First-principles data

When Al2B4N3P3 (C222) is calculated with r2SCAN, the E$_{form}$ is -0.46 eV per atom.
When cubic ZnTe (uniaxial strain ∥ [111]: +0.8%) is calculated with bond-order (force field), the average volume per atom is 27.5 Å^3/atom. Experimentally, unstrained ZnTe (F-43m) has a volume of 28.22 Å³/atom (diffraction).